Computed values

Task: estimate the r²SCAN+rVV10 result for Bi5Na2 (space group P4/mbm).
Answer: magnetization M 0.00 μ_B/atom

Q: What does r2SCAN meta-GGA give for SnCaTe2 (space group R-3m) (temperature: 300, carriers: holes, doping: 19)?
A: The hole mobility μh at 300 K along the second-highest-mobility axis (AMSET) is 99 cm²/(V s), the deformation potential E_def of the valence band is 2.6 eV and the electronic contribution to the dielectric constant as entered in AMSET is 10.9.

Task: estimate the r²SCAN+rVV10 result for AgI (space group F-43m) (remark: without LO-TO splitting).
Answer: ω_max(Γ) 104 1/cm
In experiments on AgI (P63mc), the highest zone-centre phonon is 112 cm⁻¹ (nanostructure, Raman scattering).

Task: estimate the the Bethe-Salpeter equation (on r²SCAN's bands) result for InLuNa2O4 (space group C2/m).
Answer: first bright exciton energy above S1 0.000 meV